Computed values

## Sn3Ge5 (P3m1), +1% biaxial strain in the (0001) plane, other dimensions held
PBEsol0 results
remark: doubtful: the step to a band edge, which was taken from another method's bands, may not hold here
theoretical band gap: 0.2 eV

## PbBeSSe (#187)
rev-vdW-DF2 results
density of states within about 0.2 eV of the Fermi level: 0.202 states/eV per atom

## Be<sub>4</sub>HfTi<sub>3</sub>Si<sub>4</sub> (#10)
SevenNet-0 (machine-learned potential) results
volume: 13 Å³/atom

## β-quartz SiO<sub>2</sub>, +2.4% uniaxial strain along [1-100], other dimensions held
HSE06@PBE results
theoretical band gap: 7.2 eV
experiment: unstrained SiO2 (amorphous, fused silica): band gap 9.0 eV (298 K)

## Li<sub>2</sub>CdTa<sub>2</sub>O<sub>7</sub> (#139)
MACE-MPA-0 (machine-learned potential) results
bulk modulus: 118 GPa

## W<sub>3</sub>MoS<sub>8</sub> (#187), +2.4% shear strain between [0001] and [11-20]
rVV10 results
energy relative to the unstrained cell: 0.467 meV/atom
shear stress: 0.329 GPa

## ceria (CeO<sub>2</sub>) (#225), +1% biaxial strain in the (111) plane
SevenNet-0 (machine-learned potential) results
volume: 14 Å³/atom
experiment: unstrained CeO2 (Fm-3m): volume 13.18 Å³/atom (298 K, diffraction)

## TaNb2PO10 (Pm)
optB86b-vdW results
remark: doubtful: it includes the strain energy of another functional's geometry
energy of formation: -2.6 eV/atom

## Co<sub>2</sub>NiSi<sub>6</sub> (#139), +1% uniaxial strain along [100]
LDA results
density of states within about 0.2 eV of the Fermi level: 0.235 states/eV per atom
energy relative to the unstrained cell: 0.967 meV/atom
uniaxial stress, positive in tension: 2.329 GPa

## GeSi<sub>4</sub>C<sub>5</sub> (#156)
GFN1-xTB (tight binding) results
bulk modulus: 197 GPa

## CoFe (P21/m)
LDA results
net moment: 2.1 μB/atom
experiment: CoFe (Pm-3m): saturation moment per atom 2.5 μB (0 K)

## YAlBN<sub>3</sub> (#164)
MACE-MPA-0 (machine-learned potential) results
remark: doubtful: it includes the strain energy of another functional's geometry
energy of formation: 0.1 eV/atom

## Ni2AgIn (P-6m2)
PBEsol results
theoretical band gap: 0.0 eV

## Pt<sub>3</sub>Au (#221)
PET-OMat-S (machine-learned potential) results
bulk modulus: 204 GPa

## PbFe<sub>2</sub>ZrO<sub>6</sub> (#146)
PET-OMat-S (machine-learned potential) results
bulk modulus: 131 GPa

## RuO<sub>4</sub> (#15)
r2SCAN+D3(BJ) results
mean electron mass: 2.37 m_e

## NiCu7 (Cmmm)
PBE results
energy of formation: 0.0 eV/atom

## InGa<sub>3</sub>B<sub>4</sub>O<sub>12</sub> (#155), -2.4% biaxial strain in the (0001) plane, other dimensions held
HSE06@PBE results
theoretical smallest direct gap: 4.783 eV

## LiCoOSe (#160), at 6 GPa
PET-OMat-S (machine-learned potential) results
remark: without LO-TO splitting
top optical phonon: 419 cm-1

## Pd5AlI2, sheet
PBEsol results
lattice constant a: 4.020 Å
mean distance to the nearest neighbour: 2.679 Å
height between the outermost atoms: 7.157 Å
shortest distance from Pd to its first shell of neighbours: 2.667 Å
longest distance from Pd to its first shell of neighbours: 2.843 Å

## Sc<sub>2</sub>Ge<sub>2</sub>S<sub>5</sub> (#164)
revPBE results
remark: doubtful: it includes the strain energy of another functional's geometry
energy of formation: -1.0 eV/atom

## In (Im-3m)
MACE-MPA-0 (machine-learned potential) results
elastic constant C11: 32.28 GPa
elastic constant C12: 33.84 GPa
elastic constant C44: 6.01 GPa

## VW2TaO8 (Cmm2)
SevenNet-0 (machine-learned potential) results
remark: doubtful: it relaxed to a cell whose proportions differ from the given one's by over 8%
volume: 12 Å³/atom

## WAsBr (#187)
MACE-MPA-0 (machine-learned potential) results
remark: doubtful: it includes the strain energy of another functional's geometry
energy of formation: 0.2 eV/atom